DFT results

1. SrTiF6 (R-3m), (11-20) surface, 7.2 Å film: HSE electron affinity 4.01 eV
2. GeS (P63mc), sheet, 2 layers: v2-sregTM (remark: doubtful) electron affinity 5.04 eV; vs experiment: GeS (Pnma): electron affinity = 4.11 eV (photoemission ionisation energy minus band gap)
3. monoclinic RhPoBr (C2/m), nanosheet, 3 layers: BEEF-vdW electron affinity 4.43 eV
4. Y2O3, (001) film, about 13 Å thick, with Sc for the outermost Y: GGA-PBEsol electron affinity 2.18 eV
5. TeSe2, sheet: GGA-PBEsol electron affinity 3.86 eV
6. (11-20)-oriented trigonal LiLuSTe surface (P3m1), 10.2 Å film: HISS+SOC electron affinity 2.73 eV
7. rhombohedral LaH2I (R-3m), nanosheet, 2 layers: HSEsol electron affinity 3.54 eV
8. (010)-oriented monoclinic SrW2O6 surface (C2/m), 13.2 Å film: v2-sregTM electron affinity 4.46 eV